Computed values

| crystal | symmetry | system | measured | functional | volume [Å³ per atom] |
|---|---|---|---|---|---|
| Tl3Cl2Br | P-6m2 | - | - | MACE-MPA-0 (machine-learned potential) | 36.5 |
| HfTaNbSe6 | P3m1 | - | - | rev-vdW-DF2 | 22.6 |
| Hf2ZrTiO8 | C222 | +2.4% biaxial strain in the (001) plane | - | r2SCAN+D3(BJ) | 13.6 |
| Ga2In2AsSb3 | Pm | under biaxial strain of -1% in the (100) plane | - | r²SCAN | 29.9 |
| TiHfCN | R3m | +1.5% strain applied along the [0001] axis | - | GGA-PBEsol | 10.8 |
| hexagonal VB2 | - | +1.6% strain applied along the [1-100] axis | unstrained VB2 (P6/mmm): volume = 7.93 Å³/atom (295 K, diffraction) | PET-OMat-S (machine-learned potential) | 7.9 |
| La3YO4Cl4 | I4mm | - | - | MACE-MPA-0 (machine-learned potential) | 19.1 |
| ordered Na0.5Li0.5Te | P6_3/mmc | at 1.5 gigapascals | - | rSCAN | 27.7 |
| ScPb2TaO6 | Amm2 | -0.5% strain applied along the [001] axis | - | WC | 13.5 |
| CuGaI4 | P2/m | at 1.5 gigapascals | CuGaI4 (I-4) at ambient pressure: volume = 35.91 Å³/atom (diffraction) | LDA | 27.1 |
| Mo4SSe4Te3 | Pm | - | - | rVV10 | 23.0 |
| In2NP | P-3m1 | - | - | rev-vdW-DF2 | 17.0 |
| Mo2Ni3P | P6_3/mmc | under biaxial strain of -2.25% in the (10-10) plane | - | SevenNet-l3i5 (machine-learned potential) | 11.8 |
| KCdSb | P4/nmm | +2% biaxial strain in the (001) plane | - | WC | 32.0 |
| MnCoNi | P3m1 | - | - | GGA-PBEsol | 10.7 |
| Al3As2Sb | I-4m2 | -1.5% strain applied along the [001] axis | - | AM05 | 24.9 |